How well do first-principles methods describe Pr2MoC2 (P42/mnm)?

### Volume
| source | value | notes |
|---|---|---|
| r2SCAN meta-GGA | 17.99 Å³/atom | calculated |
| lab | 17.44 Å³/atom | diffraction |